Calculated properties

- Sc4FeRh3 (I4/mmm), neutral Fe vacancy, 32-atom cell, from the pure elements: TM (remark: doubtful: it includes the strain energy of another functional's geometry) energy of formation 0.55 eV
- GaAl3Se3S2 (Cm): MACE-MPA-0 (machine-learned potential) Debye temperature from elastic constants 314.8 K
- strontium zirconate(010) (C2/c), slab thickness = 10.0 Å: optB86b-vdW IP 4.78 eV
- MgZn3S2Se2 (P3m1), As substituting for S (site 2 of 4), 1 in 12: HSE06 hybrid DFT (remark: doubtful: the k-mesh, or the interpolation on it, may be too coarse) M_tot per cell 0.000 μB, largest atomic spin magnetic moment 0.000 μB
- Ga2ZnAuSr (I-4m2), neutral vacant Ga site (Va_Ga), 25-site supercell: HSE06 hybrid DFT D(E) averaged from about 0.4 eV below to about 0.4 eV above EF 0.380 states/eV per atom
- Pd2AgSn (Fm-3m): DFT-LDA D(E) averaged from about 0.4 eV below to about 0.4 eV above EF 0.380 states/eV per atom
- YCuSi (P4/nmm), Pb substituting for Si, 1 in 8: DFT-LDA D(E) averaged from about 0.4 eV below to about 0.4 eV above EF 0.382 states/eV per atom
- wolframite-type gallium tantalate (P2/c): HISS+SOC computed VBM–CBM gap 6.06 eV [measured: band gap 4.61 eV (powder, diffuse reflectance)]
- TaHf2Se3Te3 (Cm): r²SCAN+D3(BJ)-ATM+SOC (remark: doubtful: it includes the strain energy of another functional's geometry) E_form -1.02 eV atom⁻¹
- AlCuNb(110) (I4mm), slab thickness = 12.2 Å: HSE06 hybrid DFT (remark: doubtful: it includes the strain energy of another functional's geometry) E_surf 1.94 J m-2
- Fe3As (Pm-3m): DFT-LDA (remark: doubtful) G_Hill 29.64 GPa, aggregate Young's modulus Y (VRH) 85.67 GPa, second-order elastic constant C11 275.9 GPa, second-order elastic constant C12 251.1 GPa, second-order elastic constant C44 52.51 GPa, magneto-crystalline anisotropy energy per atom (positive values indicate an easy axis) 0.000 meV atom⁻¹
- Ni3Mo (P63/mmc), neutral vacant Mo site (Va_Mo), 24-atom simulation cell, Ni-rich chemical potentials: MS-PBEl (remark: doubtful: it includes the strain energy of another functional's geometry) energy of formation 1.18 eV
- B2 GaRh(110) (Pm-3m), slab thickness = 8.5 Å: WC computed VBM–CBM gap 0.00 eV
- Hf3Ge (P1): r2SCAN meta-GGA unit-cell edge length a 5.434 Å, cell length b 8.200 Å, lattice parameter c 8.200 Å
- Os2Th (Fd-3m), neutral vacant Th site (Va_Th), 24-atom simulation cell, Os-rich chemical potentials: vdW-DF-cx (remark: doubtful: it includes the strain energy of another functional's geometry) energy of formation 3.09 eV
- HgLiCsSe2 (C2/m), neutral vacant Se site (Va_Se), 30-atom supercell, referenced to the pure elements: r²SCAN+D3(BJ)-ATM energy of formation 1.67 eV
- B1 zirconium carbide, Ir at the Zr position (Ir_Zr), 1/16 substitution: LDA+U+SOC D(E) averaged from about 0.4 eV below to about 0.4 eV above EF 0.272 states/eV per atom
- hafnium triselenide (P21/m), 2D sheet, layer count 1: HSE06+D3 computed smallest direct gap 1.389 eV
- NbIr (Pmma), (001) surface, 9.6 Å film: HSE06 hybrid DFT workfunction 4.42 eV
- tungsten dioxide(110) (Fm-3m), slab thickness = 3.5 Å: r2SCAN meta-GGA workfunction 3.90 eV [measured: WO2 (P21/c): work function 4.95 eV]
- TlY2RbS4(11-20) (P-6m2), slab thickness = 10.0 Å: DFT (PBEsol) CBM depth below vacuum 2.29 eV
- V2TiHfO8 (Pm): DFT-LDA D(E) averaged from about 0.4 eV below to about 0.4 eV above EF 0.262 states/eV per atom, spin polarization near the Fermi level 64.79 %, largest atomic spin magnetic moment 0.978 μB
- Rh2ThB2C (I4/mmm), S at the B position (S_B), 1/10 substitution: HSE06 hybrid DFT D(E) averaged from about 0.4 eV below to about 0.4 eV above EF 0.218 states/eV per atom
- RbGeF2Cl(010) (P21/m), slab thickness = 9.0 Å: SG4 CBM depth below vacuum 2.10 eV